{"formula": "NiFe", "sg": "#187", "xc": "r2SCAN+rVV10", "DOS near EF (about ±0.2 eV) [states/eV per atom]": 0.690, "⟨vF⟩ [10⁵ m/s]": 3.915, "DOS spin polarization near EF [%]": -62.36, "highest spin moment of any atom [Bohr magnetons]": 2.736, "experimental value": "NiFe (alloy, Fm-3m): ordered moment = 2.6 μB (for Fe, neutron diffuse scattering)"}
{"formula": "InGaSSe", "sg": "P3m1", "case": "sheet, 1 layer", "xc": "HSE06@PBE", "remark": "doubtful", "conduction band minimum below the vacuum level [eV]": 4.15}
{"formula": "titanium monosilicide", "sg": "#65", "case": "(100) facet, film thickness 10.8 Å", "xc": "SevenNet-l3i5 (machine-learned potential)", "E_surf [J/m2]": 1.41}
{"formula": "Ta2AsP", "sg": "Imm2", "case": "(010) surface, 5.1 Å film", "xc": "PW91", "DOS near EF (about ±0.2 eV) [states/eV per atom]": 0.776}
{"formula": "Ta3Ni2Si", "sg": "#227", "case": "neutral Si vacancy, 24-atom cell, chemical potentials of the pure elements", "xc": "MACE-MPA-0 (machine-learned potential)", "formation enthalpy [eV]": 3.61}
{"formula": "indium oxychloride", "sg": "#59", "case": "atomically thin sheet, thickness 1 layer", "xc": "PBE+D3(BJ)", "electron band mass [m₀]": 0.39}
{"formula": "MnBi2Se4", "sg": "P-1", "case": "Pb substituting for Bi (7-fold site), 1 in 8", "xc": "MACE-MPA-0 (machine-learned potential)", "remark": "not the ground state", "substitutional energy [eV]": -0.40}
{"formula": "Mg2GeSiN4", "sg": "I-4", "case": "neutral Mg vacancy (site 2 of 2), 40-atom cell", "xc": "revTPSS", "calculated widest DOS gap near the Fermi level EF [eV]": 2.537, "calculated E_LUMO − E_HOMO [eV]": 0.000}
{"formula": "TiSiGe", "sg": "#22", "case": "(110) facet, film thickness 8.5 Å", "xc": "GGA-PBE", "calculated energy band gap [eV]": 0.00}
{"formula": "GaAlO3", "sg": "#161", "case": "(11-20) facet, film thickness 9.8 Å", "xc": "LDA", "calculated Eg^dir [eV]": 2.206, "experimental value": "GaAlO3 (alloy, R-3c): band gap = 6.45 eV (film, XPS energy-loss onset)"}
{"formula": "SnPt2S6", "case": "Se substituting for S (next to 1 Pt and 2 Sn) in a sheet, 1 in 18", "xc": "r²SCAN", "remark": "doubtful", "IP [eV]": 6.35}
{"formula": "beta-copper(I) chloride", "xc": "GGA-PBE", "V/N [Å3/atom]": 20.0, "experimental value": "volume = 21.25 Å³/atom (diffraction)"}
{"formula": "MgCdZn2O4", "sg": "#38", "xc": "HSE", "calculated Eg^dir [eV]": 2.282}
{"formula": "SiGe3N4O2", "sg": "#1", "xc": "GGA-PBEsol", "remark": "doubtful", "harmonic average of the effective mass of holes over crystal directions [m₀]": 2.432}
{"formula": "B1 zirconium nitride", "case": "(001) facet, film thickness 11.4 Å", "xc": "PW91", "WF [eV]": 2.32, "experimental value": "ZrN (Fm-3m): work function = 3.9 eV"}
{"formula": "α-lithium aluminate", "xc": "GGA-PBE", "V/N [Å3/atom]": 8.2, "experimental value": "LiAlO2 (P41212): volume = 10.52 Å³/atom (diffraction)"}
{"formula": "VMn", "sg": "#221", "case": "neutral Mn vacancy, supercell of 32 atoms, under manganese-rich conditions", "xc": "LDA", "formation enthalpy [eV]": 2.61}
{"formula": "PbCaZrTiO6", "sg": "I-4", "xc": "r²SCAN", "V/N [Å3/atom]": 12.7}
{"formula": "2H-SnS2", "sg": "P-3m1", "case": "sheet, 1 layer", "xc": "optB88-vdW", "remark": "doubtful: it includes the strain energy of another functional's geometry", "formation enthalpy [eV/atom]": -0.44}
{"formula": "face-centered cubic iridium", "case": "(110) facet, film thickness 8.1 Å", "xc": "r²SCAN", "E_surf [J/m2]": 3.06}
{"formula": "Al4P3As", "sg": "#160", "case": "S at the As position, sublattice concentration 1/4", "xc": "PET-OMAD-S (machine-learned potential)", "substitutional energy [eV]": -1.01}
{"formula": "lutetium", "sg": "#194", "case": "(0001) facet, film thickness 10.7 Å", "xc": "r2SCAN+D3(BJ)", "DOS near EF (about ±0.2 eV) [states/eV per atom]": 2.143}
{"formula": "gallium selenide", "case": "atomically thin sheet", "xc": "revPBE", "conduction band minimum below the vacuum level [eV]": 3.25}
{"formula": "InGaNSb", "sg": "#156", "case": "(11-20) facet, film thickness 7.8 Å", "xc": "LDA", "conduction band minimum below the vacuum level [eV]": 4.44}